Hf5CuSn3 [#193], pressurized to 4 GPa
functional: PBEsol
lattice constant a: 8.406 Å
lattice constant c: 5.690 Å
density: 12.51 g/cm³
mean distance to the nearest neighbour: 2.760 Å
shortest distance from Hf to its first shell of neighbours: 2.631 Å
longest distance from Hf to its first shell of neighbours: 3.028 Å
observed: Hf5CuSn3 (P63/mcm) at ambient pressure: a = 8.51 Å (X-ray powder diffraction)

GaNbC2 [#160]
functional: MACE-MPA-0 (machine-learned potential)
volume: 14 Å³ per atom

LiAgH2 [#166]
functional: PBE+D3
formation energy: -0.1 eV per atom

AlB5N5P [P3m1]
functional: r2SCAN+D3(BJ)
density of states within about 0.4 eV of the Fermi level: 0.117 states/eV per atom

ScCN [#12]
functional: r²SCAN
density: 3.368 g/cm³
mean distance to the nearest neighbour: 1.629 Å
lattice constant a: 6.148 Å
lattice constant b: 3.454 Å
lattice constant c: 6.603 Å
β of the conventional cell: 93.41 °

GeSe [#186]
functional: PBE
calculated smallest direct gap: 1.346 eV
observed: GeSe (orthorhombic layered, Pnma): smallest direct gap 1.21 eV (300 K, photoreflectance)

Cu5FBr4 [#139], pressurized to 9 GPa
functional: r²SCAN
remark: doubtful: the gap is so narrow that the bands may be crossed or inverted
calculated smallest direct gap: 0.984 eV

GeSSe [#74]
functional: PET-OMat-S (machine-learned potential)
shear modulus (Hill average): 23.49 GPa
Young's modulus (Hill average): 59.78 GPa
Poisson's ratio (Hill average): 0.273
longitudinal speed of sound in a polycrystal: 4.010 km/s
transverse speed of sound in a polycrystal: 2.242 km/s
elastic Debye temperature: 266.2 K